Computed values

- AgGa$_5$Se$_8$ [P1]: r2SCAN+rVV10 volume 24 Å³/atom
- Zr$_6$B$_4$AsN$_3$ [P$\bar{6}$m2]: DFT (r2SCAN) volume 12 Å³/atom
- Ca$_2$Mg$_2$Zn$_4$As$_2$Te$_3$Se$_2$ [R3m]: r2SCAN+rVV10 volume 24 Å³/atom
- ScTi$_2$Tc$_4$ [R$\bar{3}$m]: DFT (r2SCAN) volume 15 Å³/atom
- BaBiInS4 [Pnma]: r2SCAN+rVV10 volume 25 Å³/atom
- D023 Pd$_3$Tl: DFT (r2SCAN) volume 17 Å³/atom
- Pb$_{15}$NiS$_{32}$ [I4]: HSEsol volume 23 Å³/atom
- In$_2$Zr$_6$P$_3$S$_6$ [R32]: DFT (r2SCAN) volume 23 Å³/atom
- Pb13TcS14 [R-3]: r2SCAN+rVV10 volume 26 Å³/atom
- K$_2$Sc$_4$S$_5$ [P$\bar{3}$m1]: r2SCAN+rVV10 volume 22 Å³/atom
- pyrite-type tin(IV) oxide: DFT (r2SCAN) volume 11 Å³/atom [lab value: SnO2 (P42/mnm): volume = 11.92 Å³/atom (diffraction)]
- LiSr$_4$BiTe$_3$ [Pbcm]: r2SCAN+rVV10 volume 35 Å³/atom
- CsAc$_3$SbAsTe$_2$ [P2/m]: r2SCAN+rVV10 volume 40 Å³/atom
- CaTi$_2$O$_5$ [Cmcm]: DFT (r2SCAN) volume 13 Å³/atom
- CdIn2GeN4 [I-42m]: HSE06+D3 volume 14 Å³/atom
- Mg$_3$Ga$_{10}$Ge$_3$P$_{16}$ [P$\bar{4}$3n]: DFT (r2SCAN) volume 21 Å³/atom
- SnO(SO4) [C2/c]: DFT (r2SCAN) volume 13 Å³/atom
- W$_4$Mo$_5$Se$_6$S$_{36}$ [P3]: HSE06+D3 volume 23 Å³/atom
- Li$_4$Mn$_3$Si$_2$ [Pm]: DFT-PBEsol volume 14 Å³/atom
- BaAl$_2$C$_2$ [I4/mmm]: DFT (r2SCAN) volume 16 Å³/atom
- LiTl$_2$In$_3$F$_{12}$ [P2$_1$/c]: r2SCAN+rVV10 volume 15 Å³/atom
- TlPaO$_3$ [Pm$\bar{3}$m]: r2SCAN+rVV10 volume 17 Å³/atom
- CsHTe [Pnna]: hybrid DFT (HSE06) volume 35 Å³/atom
- MnFe3Al4 [Im-3m], no spin: DFT (r2SCAN) volume 12 Å³/atom
- orthorhombic calcium difluoride: DFT (r2SCAN) volume 12 Å³/atom [lab value: CaF2 (Fm-3m): volume = 13.59 Å³/atom (diffraction)]
- Ba$_7$SrPb$_6$Ti$_2$O$_{24}$ [Cm]: hybrid DFT (HSE06) volume 15 Å³/atom
- LiBa$_3$LaTeO$_8$ [Cmcm]: r2SCAN+rVV10 volume 15 Å³/atom
- CsScTe$_4$ [P4/nbm]: r2SCAN+rVV10 volume 35 Å³/atom
- GaTiO$_3$ [C2/m]: DFT (r2SCAN) volume 11 Å³/atom
- CaAlRhO$_4$ [Pnma]: DFT (r2SCAN) volume 10 Å³/atom
- CuMoS$_3$ [Pmc2$_1$]: DFT (r2SCAN) volume 22 Å³/atom
- Gd$_2$Mo$_3$O$_{12}$ (gadolinium molybdate) [P2$_1$3]: DFT (r2SCAN) volume 23 Å³/atom [lab value: Gd2Mo3O12 (C2/c): volume = 13.74 Å³/atom (300 K, diffraction)]